DFT results

Formula & Space group & Functional & Average volume per atom [Å³/atom] & lab value \\
\hline
hexagonal Sc$_2$As & P-62m & DFT (r2SCAN) & 19.9 & - \\
rhombohedral SrPH & R3m & DFT (r2SCAN) & 20.9 & - \\
Ca2Pt3 & Cmce & DFT (r2SCAN) & 21.1 & - \\
Y3AuC & Pnma & DFT (r2SCAN) & 22.6 & - \\
orthorhombic Ti$_{12}$PtSn$_3$ & Pmmm & DFT (r2SCAN) & 17.4 & - \\
tetragonal U$_2$Tc$_3$Si$_5$ & P4/mnc & DFT (r2SCAN) & 16.5 & - \\
Ba2Zn6In & P-3m1 & DFT (r2SCAN) & 23.0 & - \\
orthorhombic EuTiN$_2$ & Pmmn & DFT (r2SCAN) & 13.8 & - \\
Rb(H2SeO3)(HSeO3) & P212121 & DFT (r2SCAN) & 13.8 & volume = 13.74 Å³/atom (diffraction) \\
Pt2O2F3 & C2/c & DFT (r2SCAN) & 11.8 & - \\
cubic Cu$_6$GaO$_8$Br & Fm-3m & DFT (r2SCAN) & 11.4 & - \\
monoclinic Zn$_3$Al$_{24}$O$_{40}$ & Cm & DFT (r2SCAN) & 9.4 & - \\
monoclinic Rb$_2$SrCu$_3$F$_{12}$ & C2/m & DFT (r2SCAN) & 14.9 & - \\
tetragonal MgNb$_2$Ir$_3$ & P4/mmm & DFT (r2SCAN) & 15.6 & - \\
Tl2SrO4 & Pnma & DFT (r2SCAN) & 14.5 & volume = 14.27 Å³/atom (diffraction) \\
tetragonal Sc$_4$CoPt$_3$ & I4/mmm & DFT (r2SCAN) & 17.4 & - \\